DFT results

crystal, symmetry, system, theory, remark, result, observed
B1 CdS, -, -1.5% equibiaxial strain in (110), DFT-r2SCAN, -, average volume per atom 20 Å^3/atom, unstrained CdS (F-43m): volume 24.81 Å³/atom (diffraction)
Fe₆IrAl, "R-3m, rhombohedral", -, DFT-PBEsol, -, total magnetic moment per atom 1.8 Bohr magnetons per atom, -
LaYSc₂O₆, "P4/mmm, tetragonal", -, MACE-MPA-0 (machine-learned potential), without LO-TO splitting, ω_max(Γ) 796 cm-1, -
K₂LiMnH₆, "P-3m1, trigonal", -, MS-B86bl, -, total magnetic moment per atom 0.2 Bohr magnetons per atom, -
KAlTe₂, "P4₂/m, tetragonal", -3% equibiaxial strain in (001), mBJ, -, calculated VBM–CBM gap 2.8 eV, -
Bi2Si2O7, C2/m, -0.5% biaxial strain in the (001) plane, evGW0@r2SCAN, -, calculated smallest direct gap 4.132 eV, -
CsNaI₂O₆, "Pm, monoclinic", -, DFT-r2SCAN, -, hole effective mass (harmonic mean over directions) 0.994 m_e; median energy of optical excitations 8.004 eV, -
WPbO4, P213, -, optB86b-vdW, doubtful: it includes the strain energy of another functional's geometry, formation energy from the elements -2.0 eV atom⁻¹, "WPbO4 (I41/a): formation enthalpy -1121 kJ/mol (298 K, Kubaschewski's thermochemical tables)"
ordered Pb₂Se₂.₅S₀.₅, "C2/m, monoclinic", -, DFT (LDA), -, N(E) within ~0.2 eV of EF 0.342 states/eV per atom, -
In₃BN₄, "P-6m2, hexagonal", -, DFT (LDA), doubtful: it includes the strain energy of another functional's geometry, formation energy from the elements 0.4 eV atom⁻¹, -
NbFeAs, "P-62m, hexagonal", -, WC, not the ground state, N(E) within ~0.2 eV of EF 0.833 states/eV per atom; electron spin polarization in an energy window around EF 18.88 %; highest spin magnetic moment among all atomic sites 0.444 μB, -
Zr₃GaC, "Cmcm, orthorhombic", -, DFT (LDA), -, N(E) within ~0.2 eV of EF 0.749 states/eV per atom, -
C₄H₆Cl₁₀Si₄, "P-1, triclinic", at 8 gigapascals, r2SCAN+rVV10, -, conduction-band effective mass 0.96 m_e, -
KH₂PO₃Se, "Cm, monoclinic", shear strain of +3.6% between the [100] and [010] directions, mBJ, -, conduction-band effective mass 0.86 m_e, -
CrPt4Ni3, I4/mmm, -3.6% uniaxial strain along [001], PBEsol+DMFT, -, largest long-lived d-shell local moment in the paramagnetic state 2.600 μB; largest unscreened (instantaneous) d-shell local moment 3.081 μB, -
wurtzite InSb, -, at 1 gigapascals, MACE-MPA-0 (machine-learned potential), -, average volume per atom 35 Å^3/atom, InSb (F-43m) at ambient pressure: volume 33.85 Å³/atom (diffraction)